- IrSi₂ [Cmce]: PET-OMat-S (machine-learned potential) (remark: without LO-TO splitting) highest-frequency Γ mode without LO–TO splitting 462 cm⁻¹
- KRhSe2 [R3m]: DFT-PBEsol harmonic mean of the directional hole effective masses 1.297 m_e, Voigt–Reuss–Hill shear modulus 29.19 GPa, Hill-averaged Young's modulus 75.00 GPa, elastic tensor component C11 115.5 GPa, elastic tensor component C12 45.28 GPa
- γ-GaSe [R3m], +2% uniaxial strain along [1-100], other dimensions held: r2SCAN+D3(BJ) theoretical energy gap 1.25 eV; vs observed: unstrained GaSe (R3m): band gap = 2.0 eV
- GaOSc₂Ti [P4/mmm]: r2SCAN+D3(BJ) magnetic moment 0.23 Bohr magnetons per atom
- γ-Si3N4 [Fd-3m], +2.4% uniaxial strain along [001]: DFT-HSE06 theoretical minimum vertical band gap 4.537 eV; vs observed: unstrained Si3N4 (Fd-3m): band gap = 4.85 eV (powder, soft X-ray emission and absorption)
- Ge₂S₁₀Sn₃ [P-3m1]: r2SCAN+rVV10 average volume per atom 21.8 Å³ per atom
- BeCa₂N₂ [I4/mmm]: DFT-HSE06 theoretical energy gap 2.02 eV
- Cs₂FI₃V [Immm]: DFT-PBEsol average volume per atom 34.9 Å³ per atom
- BaMg₄SiSn₂ [P4/mmm], at the lattice parameters of BaMg₄Ge₂Si: SCAN+rVV10 DOS near EF (about ±0.2 eV) 0.191 states/eV per atom
- CuAl2-type FeSn₂: PBEsol+SOC (remark: not the ground state) DOS near EF (about ±0.4 eV) 0.672 states/eV per atom, largest local spin magnetic moment μ_spin 1.820 μB, largest single-atom μ_orb (magnitude) 0.059 μB; vs observed: ordered moment = 1.7 μB (for Fe, 5 K, magnetic structure in MAGNDATA)
- In₃Ti [I4/mmm]: AM05 (remark: without LO-TO splitting) highest-frequency Γ mode without LO–TO splitting 200 cm⁻¹
- C₅Si₄Sn [P3m1]: DFT (LDA) harmonic mean of the directional hole effective masses 0.608 m_e
- Ba₃C₈Sr [C2]: DFT (LDA) theoretical energy gap 1.86 eV
- Bi5SbWO12 [P1]: DFT-PBEsol low-frequency dielectric constant 47.3
- AuSb₂ [Pnnm], at the lattice parameters of PdSb₂: DFT-HSE06 DOS near EF (about ±0.2 eV) 0.384 states/eV per atom
- ORb₂SSeZn₂ [Cm]: DFT-PBEsol longitudinal wave velocity of the polycrystalline aggregate 3.588 km/s, aggregate shear-wave velocity VS 2.081 km/s, Debye temperature (elastic) 243.6 K
- CsRbBr2 [R-3m], at 3 GPa: SG4 lowest optical-branch frequency at the BZ center (negative for an imaginary mode) 70.17 cm⁻¹, direction-averaged optical dielectric constant 2.828, zero-frequency electronic refractive index (directional average) 1.682, linear birefringence (e-ray index minus o-ray index) 0.006
- Ca3Mn2O5 [Immm]: MACE-MPA-0 (machine-learned potential) average volume per atom 13.4 Å³ per atom
- IrNi5 [Cmmm], -0.75% biaxial strain in the (010) plane: DFT-PBEsol lowest optical-branch frequency at the BZ center (negative for an imaginary mode) 154.8 cm⁻¹
- Ga₂N₂Ti₃V [P3m1]: DFT-PBEsol (remark: without LO-TO splitting) highest-frequency Γ mode without LO–TO splitting 631 cm⁻¹
- AlN₂Sc [R-3m], at 2.5 GPa: PET-OMAD-S (machine-learned potential) average volume per atom 9.6 Å³ per atom
- Nb₃RuTi [R3m]: WC DOS near EF (about ±0.4 eV) 0.932 states/eV per atom
- CuP₃Pb₂ [Imm2]: DFT-PBEsol DOS near EF (about ±0.2 eV) 0.176 states/eV per atom, Voigt–Reuss–Hill shear modulus 25.70 GPa, Hill-averaged Young's modulus 67.97 GPa, VRH Poisson's ratio 0.322, longitudinal wave velocity of the polycrystalline aggregate 3.867 km/s, aggregate shear-wave velocity VS 1.980 km/s
- wurtzite-stannite CdCu₂Se₄Si: DFT-PBEsol average volume per atom 21.9 Å³ per atom